Simulation summary

RPBE run on hcp iridium finished: volume = 14.7 Å³/atom; vs observed: Ir (Fm-3m): volume 14.15 Å³/atom (diffraction)
vdW-DF-cx run on In2AlBN4 (P3m1), 1 + 1 superlattice finished: volume = 11.8 Å³/atom
DFT (LDA) run on Ge4SSeTe2 (Pm, No. 6) finished: volume = 23.6 Å³/atom
SevenNet-0 (machine-learned potential) run on AlBi2O6Sc (R3, No. 146), superlattice period 2 + 2 finished: volume = 12.7 Å³/atom
SevenNet-0 (machine-learned potential) run on TiSiO4 (titanium orthosilicate) (Cmmm, No. 65) finished: volume = 9.3 Å³/atom
DFT (PBE) run on Co2IrPdSi4 (Pm, No. 6), superlattice period 1 + 1 finished: volume = 13.2 Å³/atom
WC run on TaNbSb4 (P2/m), 1 + 1 superlattice finished: volume = 22.6 Å³/atom
DFT (PBEsol) run on MnPtTe2 (Pmma, No. 51) finished: volume = 20.6 Å³/atom
DFT (PBEsol) run on CaO6ReScSr (F-43m, No. 216), superlattice period 1 + 1 finished: volume = 12.5 Å³/atom
GFN1-xTB (tight binding) run on AlGaPAs (Pmm2), 3 + 3 superlattice finished: volume = 22.2 Å³/atom
PET-OMat-S (machine-learned potential) run on AlAsInP (Pmm2, No. 25) finished: volume = 24.8 Å³/atom
MACE-MPA-0 (machine-learned potential) run on NbTaW4 (Cmme, No. 67), superlattice period 2 + 2 finished: volume = 16.7 Å³/atom